First-principles data

Q: What does HSE06@PBE give for the neutral fluorine interstitial in MgZnSi<sub>2</sub>O<sub>6</sub> (space group R3) (40-atom cell) (remark: doubtful)?
A: The calculated largest spacing between adjacent energy levels near the Fermi level is 3.574 eV.

Q: What does DFT-r2SCAN give for PbCdSTe (space group R3m)?
A: The calculated largest spacing between adjacent energy levels near the Fermi level is 0.542 eV and the calculated gap between the highest occupied and lowest unoccupied levels is 0.542 eV.

Q: What does PBE0@PBE give for a neutral S-on-Se antisite (site 1 of 2) in Pb4SSe3 (space group Pmmm) (32-atom cell)?
A: The calculated largest spacing between adjacent energy levels near the Fermi level is 1.147 eV and the calculated gap between the highest occupied and lowest unoccupied levels is 1.147 eV.

Q: What does r²SCAN+rVV10 give for phosphorus substituting for selenium (4-fold site) in a sheet of ZrSe<sub>3</sub> (1 in 24)?
A: The calculated largest spacing between adjacent energy levels near the Fermi level is 0.419 eV and the calculated gap between the highest occupied and lowest unoccupied levels is 0.000 eV.

Q: What does DFT-r2SCAN give for Pb4SnSe4Te (space group Cm)?
A: The calculated largest spacing between adjacent energy levels near the Fermi level is 0.415 eV and the calculated gap between the highest occupied and lowest unoccupied levels is 0.415 eV.
Experiment gives Pb4SnSe4Te (alloy, Fm-3m) a band gap of 0.14 eV (300 K, handbook value).

Q: What does DFT-PBE give for indium substituting for cadmium in defect chalcopyrite CdGa<sub>2</sub>Te<sub>4</sub> (1 in 5)?
A: The calculated largest spacing between adjacent energy levels near the Fermi level is 0.880 eV and the calculated gap between the highest occupied and lowest unoccupied levels is 0.000 eV.

Task: estimate the PW91 result for a neutral O vacancy (next to 2 Nb) in B-Nb2O5 (space group C2/c) (28-atom cell).
Answer: calculated largest spacing between adjacent energy levels near the Fermi level 2.242 eV and calculated gap between the highest occupied and lowest unoccupied levels 0.000 eV
Experimentally, undoped Nb2O5 (U3O8 type) has a band gap of 3.3 eV.

Q: What does PBE0@PBE give for SrCaSTe (space group R3m)?
A: The calculated largest spacing between adjacent energy levels near the Fermi level is 3.100 eV and the calculated gap between the highest occupied and lowest unoccupied levels is 3.100 eV.

Task: estimate the DFT-PBE result for nitrogen substituting for oxygen (site 3 of 4) in YLuSi<sub>2</sub>O<sub>7</sub> (space group C2) (7.14% N).
Answer: calculated largest spacing between adjacent energy levels near the Fermi level 3.401 eV and calculated gap between the highest occupied and lowest unoccupied levels 0.730 eV

Q: What does AM05 give for neutral antisite tellurium on the selenium sublattice (site 2 of 2) in ordered CdSe<sub>0.5</sub>Te<sub>0.5</sub> (space group P2) (24-atom cell)?
A: The calculated largest spacing between adjacent energy levels near the Fermi level is 0.522 eV and the calculated gap between the highest occupied and lowest unoccupied levels is 0.522 eV.

Q: What does DFT-PBEsol give for ordered Zr<sub>0.5</sub>Ti<sub>0.5</sub>O<sub>2</sub> (space group I-4m2) (under -1% of biaxial strain in the (001) plane)?
A: The calculated largest spacing between adjacent energy levels near the Fermi level is 2.353 eV and the calculated gap between the highest occupied and lowest unoccupied levels is 2.353 eV.
In the lab, unstrained Zr0.5Ti0.5O2 (alloy, Pbcn) shows a band gap of 3.65 eV (diffuse reflectance at room temperature).

Q: What does DFT (LDA) give for phosphorus substituting for selenium (site 1 of 4) in BiSbSe<sub>2</sub>Te (space group Cm) (1 in 12)?
A: The calculated largest spacing between adjacent energy levels near the Fermi level is 0.208 eV and the calculated gap between the highest occupied and lowest unoccupied levels is 0.000 eV.
In experiments on undoped BiSbSe2Te (alloy, R-3m), the band gap is 0.16 eV (300 K, onset of infrared transmittance).

Q: What does B3LYP give for HfVO<sub>4</sub> (space group Pmn2<sub>1</sub>)?
A: The calculated largest spacing between adjacent energy levels near the Fermi level is 3.027 eV, the calculated gap between the highest occupied and lowest unoccupied levels is 3.027 eV and the maximum atom-resolved spin moment is 1.020 μ_B.

Q: What does DFT-PBE give for α-NaS?
A: The calculated largest spacing between adjacent energy levels near the Fermi level is 0.841 eV and the calculated gap between the highest occupied and lowest unoccupied levels is 0.841 eV.

Task: estimate the DFT (LDA) result for ordered Sn<sub>0.25</sub>Si<sub>0.75</sub>O<sub>2</sub> (space group P2/m).
Answer: calculated largest spacing between adjacent energy levels near the Fermi level 3.350 eV and calculated gap between the highest occupied and lowest unoccupied levels 3.350 eV

Q: What does HSEsol give for wurtzite ZnO (space group P6<sub>3</sub>mc)?
A: The calculated largest spacing between adjacent energy levels near the Fermi level is 2.307 eV and the calculated gap between the highest occupied and lowest unoccupied levels is 2.307 eV.
In experiments on it, the band gap is 3.2 eV (bulk).

Q: What does DFT-PBEsol give for sulfur substituting for arsenic in B<sub>3</sub>PAs<sub>2</sub> (space group Imm2) (1 in 10)?
A: The calculated largest spacing between adjacent energy levels near the Fermi level is 0.994 eV and the calculated gap between the highest occupied and lowest unoccupied levels is 0.000 eV.

Task: estimate the HSE06@PBE result for ordered CsCl<sub>0.5</sub>Br<sub>0.5</sub> (space group P4/mmm).
Answer: calculated largest spacing between adjacent energy levels near the Fermi level 5.784 eV and calculated gap between the highest occupied and lowest unoccupied levels 5.784 eV

Q: What does DFT-PBE give for lead substituting for aluminum in AlVO<sub>4</sub> (space group I-4m2) (1 in 5) (remark: doubtful)?
A: The calculated largest spacing between adjacent energy levels near the Fermi level is 0.861 eV.

Task: estimate the DFT-PBE result for wurtzite MgTe (space group P63mc).
Answer: calculated largest spacing between adjacent energy levels near the Fermi level 2.363 eV and calculated gap between the highest occupied and lowest unoccupied levels 2.363 eV
Experimentally, it has a band gap of 3.49 eV (β, wurtzite, direct).

Task: estimate the DFT-PBEsol result for MgLu<sub>2</sub>S<sub>4</sub> (space group I4<sub>1</sub>/amd).
Answer: calculated largest spacing between adjacent energy levels near the Fermi level 1.837 eV and calculated gap between the highest occupied and lowest unoccupied levels 1.837 eV

Task: estimate the DFT-PBE result for Sb substituting for S (site 2 of 3) in K3Na3B2S6 (space group P-1) (1 in 12).
Answer: calculated largest spacing between adjacent energy levels near the Fermi level 1.147 eV and calculated gap between the highest occupied and lowest unoccupied levels 0.542 eV

Task: estimate the HSE06@PBE result for zinc-blende CdS.
Answer: calculated largest spacing between adjacent energy levels near the Fermi level 2.024 eV and calculated gap between the highest occupied and lowest unoccupied levels 2.024 eV
Experiment gives CdS (F-43m) a band gap of 2.42 eV (sphalerite, 298 K).

Q: What does r²SCAN+D3(BJ) give for B substituting for C in C (space group Fd-3m) (1 in 32)?
A: The calculated largest spacing between adjacent energy levels near the Fermi level is 4.168 eV and the calculated gap between the highest occupied and lowest unoccupied levels is 0.000 eV.
When undoped C (diamond, Fd-3m) is measured, the band gap is 5.4 eV (300 K).

Task: estimate the DFT-PBE result for a neutral missing oxygen atom in ZnCr<sub>2</sub>O<sub>4</sub> (space group I4<sub>1</sub>/amd) (28-atom cell).
Answer: calculated largest spacing between adjacent energy levels near the Fermi level 0.825 eV and calculated gap between the highest occupied and lowest unoccupied levels 0.825 eV

Q: What does PBE+D3(BJ) give for ordered Ga<sub>0.4</sub>Al<sub>0.6</sub>Sb (space group R3m)?
A: The calculated largest spacing between adjacent energy levels near the Fermi level is 0.384 eV and the calculated gap between the highest occupied and lowest unoccupied levels is 0.384 eV.

Q: What does DFT (LDA) give for potassium substituting for cesium in rock-salt CsH (space group Fm-3m) (1 in 27)?
A: The calculated largest spacing between adjacent energy levels near the Fermi level is 1.958 eV and the calculated gap between the highest occupied and lowest unoccupied levels is 1.958 eV.
Measurements on CsH (Fm-3m) find a band gap of 4.4 eV (at zero pressure).

Q: What does HSEsol give for GeSi<sub>2</sub> (space group P-3m1)?
A: The calculated largest spacing between adjacent energy levels near the Fermi level is 1.134 eV and the calculated gap between the highest occupied and lowest unoccupied levels is 1.134 eV.

Q: What does WC give for neutral antisite iodine on the mercury sublattice in CdHgAsI (space group R3m) (28-atom cell)?
A: The calculated largest spacing between adjacent energy levels near the Fermi level is 0.210 eV and the calculated gap between the highest occupied and lowest unoccupied levels is 0.000 eV.

Task: estimate the DFT-PBEsol result for oxygen substituting for nitrogen in ordered Sc<sub>0.5</sub>In<sub>0.5</sub>N (space group R-3m) (under +1.2% of biaxial strain in the (0001) plane ({111} on the underlying cubic axes), 1 in 14) (remark: doubtful).
Answer: calculated largest spacing between adjacent energy levels near the Fermi level 1.934 eV

Q: What does DFT (LDA) give for neutral antisite tungsten on the molybdenum sublattice in ordered W<sub>0.5</sub>Mo<sub>0.5</sub>Se<sub>2</sub> (space group P-6m2) (24-atom cell)?
A: The calculated largest spacing between adjacent energy levels near the Fermi level is 0.741 eV and the calculated gap between the highest occupied and lowest unoccupied levels is 0.741 eV.
As measured, W0.5Mo0.5Se2 (monolayer, P63/mmc) has an optical gap of 1.57 eV (monolayer, 300 K, photoluminescence).

Task: estimate the DFT-HSE06 result for GaAl3In2N6 (space group P3m1).
Answer: calculated largest spacing between adjacent energy levels near the Fermi level 1.920 eV and calculated gap between the highest occupied and lowest unoccupied levels 1.920 eV